DFT results

Li3VO4·6H2O [R3] / HSE06 hybrid DFT / electronic dielectric constant: 2.39 / index of refraction: 1.54 / optical anisotropy Δn: 0.003 / below-gap reflectance: 0.046 / electronic contribution to the polarizability: 17.3 Å³ per formula unit
tellurium dioxide [P-1] / r2SCAN meta-GGA / electronic dielectric constant: 4.61 / phonon contribution to the static permittivity: 14.4 / index of refraction: 2.15 / optical anisotropy Δn: 0.412 / below-gap reflectance: 0.133 / electronic contribution to the polarizability: 6.17 Å³ per formula unit; vs expt.: TeO2 (P41212): refractive index 2.26 (at 633 nm); TeO2 (alpha, tetragonal paratellurite, P41212): electronic permittivity 5.38 (single crystal, along c, 300 K, FT-IR reflectance); TeO2 (tellurite, Pbca): size of the birefringence 0.35 (single crystal, at 671 nm)
orthorhombic AgSCN [Pnnm] / HSE06 hybrid DFT / electronic dielectric constant: 3.46 / index of refraction: 1.86 / optical anisotropy Δn: 0.228 / below-gap reflectance: 0.090 / electronic contribution to the polarizability: 8.70 Å³ per formula unit
potassium orthovanadate [I-42m] / HSE06 hybrid DFT / electronic dielectric constant: 2.41 / index of refraction: 1.55 / optical anisotropy Δn: 0.002 / below-gap reflectance: 0.047 / electronic contribution to the polarizability: 12.3 Å³ per formula unit
9R-barium ruthenate / PBEsol+U / electronic dielectric constant: 17.7 / phonon contribution to the static permittivity: 35.9 / index of refraction: 4.21 / optical anisotropy Δn: 3.163 / below-gap reflectance: 0.379 / electronic contribution to the polarizability: 13.6 Å³ per formula unit
PbVO3Cl [Pnma] / r²SCAN and r²SCAN+rVV10 / electronic dielectric constant: 5.21 / phonon contribution to the static permittivity: 20.2 / index of refraction: 2.28 / optical anisotropy Δn: 0.272 / below-gap reflectance: 0.153 / electronic contribution to the polarizability: 13.0 Å³ per formula unit
K2Cr3Cl2F6 [P21/c] / r²SCAN+U and HSE06 / electronic dielectric constant: 2.48 / phonon contribution to the static permittivity: 6.12 / index of refraction: 1.58 / optical anisotropy Δn: 0.095 / below-gap reflectance: 0.050 / electronic contribution to the polarizability: 18.1 Å³ per formula unit
NH4V3O7 [P-1] / r²SCAN+U+rVV10 and HSE06 / electronic dielectric constant: 4.38 / phonon contribution to the static permittivity: 7.62 / index of refraction: 2.09 / optical anisotropy Δn: 0.322 / below-gap reflectance: 0.125 / electronic contribution to the polarizability: 18.3 Å³ per formula unit
C8H10MnN12 [P-1] / r²SCAN+rVV10 and HSE06 / electronic dielectric constant: 2.92 / phonon contribution to the static permittivity: 1.30 / index of refraction: 1.71 / optical anisotropy Δn: 0.404 / below-gap reflectance: 0.069 / electronic contribution to the polarizability: 28.8 Å³ per formula unit
α-CsCl [Pm-3m] / r²SCAN and r²SCAN+rVV10 / electronic dielectric constant: 2.77 / phonon contribution to the static permittivity: 3.91 / index of refraction: 1.66 / optical anisotropy Δn: 0.000 / below-gap reflectance: 0.062 / electronic contribution to the polarizability: 6.04 Å³ per formula unit; vs expt.: electronic permittivity 2.6 (table mostly at 300 K), refractive index 1.651 (at 480.01 nm)
Ag2Cu2TeO6 [C2/m] / r²SCAN and HSE06 / electronic dielectric constant: 4.05 / phonon contribution to the static permittivity: 5.30 / index of refraction: 2.01 / optical anisotropy Δn: 0.156 / below-gap reflectance: 0.113 / electronic contribution to the polarizability: 18.2 Å³ per formula unit
CsMgI3 [P63/mmc] / r²SCAN and r²SCAN+rVV10 / electronic dielectric constant: 3.50 / phonon contribution to the static permittivity: 4.75 / index of refraction: 1.87 / optical anisotropy Δn: 0.011 / below-gap reflectance: 0.092 / electronic contribution to the polarizability: 21.7 Å³ per formula unit
SnO [Pbcm] / HSE06 hybrid DFT / electronic dielectric constant: 6.58 / index of refraction: 2.56 / optical anisotropy Δn: 0.159 / below-gap reflectance: 0.193 / electronic contribution to the polarizability: 5.50 Å³ per formula unit; vs expt.: SnO (P4/nmm): refractive index 2.78 (at 589 nm)
SrB2Se6 [Cmc21] / r²SCAN and r²SCAN+rVV10 / electronic dielectric constant: 5.65 / phonon contribution to the static permittivity: 3.13 / index of refraction: 2.38 / optical anisotropy Δn: 0.389 / below-gap reflectance: 0.166 / electronic contribution to the polarizability: 32.0 Å³ per formula unit
YZnInTe3 [Pnma] / r²SCAN and r²SCAN+rVV10 / electronic dielectric constant: 10.2 / phonon contribution to the static permittivity: 17.7 / index of refraction: 3.19 / optical anisotropy Δn: 0.121 / below-gap reflectance: 0.274 / electronic contribution to the polarizability: 33.3 Å³ per formula unit
CaMg2MnS4 [I4/mmm] / HSE06 hybrid DFT / electronic dielectric constant: 5.32 / index of refraction: 2.31 / optical anisotropy Δn: 0.022 / below-gap reflectance: 0.156 / electronic contribution to the polarizability: 21.5 Å³ per formula unit
BaLaCuTe3 [Pnma] / HSE06 hybrid DFT / electronic dielectric constant: 7.32 / index of refraction: 2.71 / optical anisotropy Δn: 0.153 / below-gap reflectance: 0.212 / electronic contribution to the polarizability: 32.2 Å³ per formula unit
CaBi2PdO6 [R3] / HSE06 hybrid DFT / electronic dielectric constant: 6.05 / index of refraction: 2.46 / optical anisotropy Δn: 0.074 / below-gap reflectance: 0.178 / electronic contribution to the polarizability: 21.0 Å³ per formula unit
C14H8N2O6U [P-1] / r²SCAN and r²SCAN+rVV10 / electronic dielectric constant: 3.86 / phonon contribution to the static permittivity: 1.39 / index of refraction: 1.96 / optical anisotropy Δn: 0.842 / below-gap reflectance: 0.106 / electronic contribution to the polarizability: 38.9 Å³ per formula unit
Sb2S3 [P-1] / HSE06 hybrid DFT / electronic dielectric constant: 6.56 / index of refraction: 2.56 / optical anisotropy Δn: 0.187 / below-gap reflectance: 0.192 / electronic contribution to the polarizability: 21.7 Å³ per formula unit; vs expt.: Sb2S3 (amorphous): refractive index 2.943 (at 800 nm, ellipsometry); Sb2S3 (orthorhombic, Pnma): electronic permittivity 7.2 (in the basal plane); Sb2S3 (stibnite, Pnma): size of the birefringence 0.61 (single crystal, at 610 nm, difference of two measured principal indices)
Co2CrS4 [Imma] / r²SCAN and HSE06 / electronic dielectric constant: 9.65 / phonon contribution to the static permittivity: 2.17 / index of refraction: 3.11 / optical anisotropy Δn: 0.145 / below-gap reflectance: 0.263 / electronic contribution to the polarizability: 20.2 Å³ per formula unit
Ag3Ge5P6 [I-43m] / r2SCAN meta-GGA / electronic dielectric constant: 15.7 / phonon contribution to the static permittivity: 2.34 / index of refraction: 3.97 / optical anisotropy Δn: 0.000 / below-gap reflectance: 0.357 / electronic contribution to the polarizability: 55.1 Å³ per formula unit
AgBiO2 [P21/m] / HSE06 hybrid DFT / electronic dielectric constant: 5.37 / index of refraction: 2.32 / optical anisotropy Δn: 0.217 / below-gap reflectance: 0.158 / electronic contribution to the polarizability: 9.84 Å³ per formula unit
calciborite (calcium metaborate) [Pccn] / HSE06 hybrid DFT / electronic dielectric constant: 2.68 / index of refraction: 1.64 / optical anisotropy Δn: 0.085 / below-gap reflectance: 0.058 / electronic contribution to the polarizability: 6.20 Å³ per formula unit